DFT results

Compound, Symmetry, Method, Remark, Result, lab value
barium cadmium aluminum silicide BaCdAl2Si, #44, HSE06, doubtful: it includes the strain energy of another functional's geometry, formation energy -0.27 eV/atom, -
Al2Si2S5O, #8, AM05, doubtful: it includes the strain energy of another functional's geometry, energy of mixing from AlSiO3 and AlSiS3 in the P-31m structure 63.29 meV/atom, -
CsCl-type SrTe, #221, evGW@r²SCAN, -, computed smallest direct gap 1.693 eV, SrTe (Fm-3m): smallest direct gap = 3.6 eV (optical spectroscopy)
calcium platinum boride CaPt6B2, #191, HSE06, -, density of states within about 0.2 eV of the Fermi level 0.228 states/eV per atom, -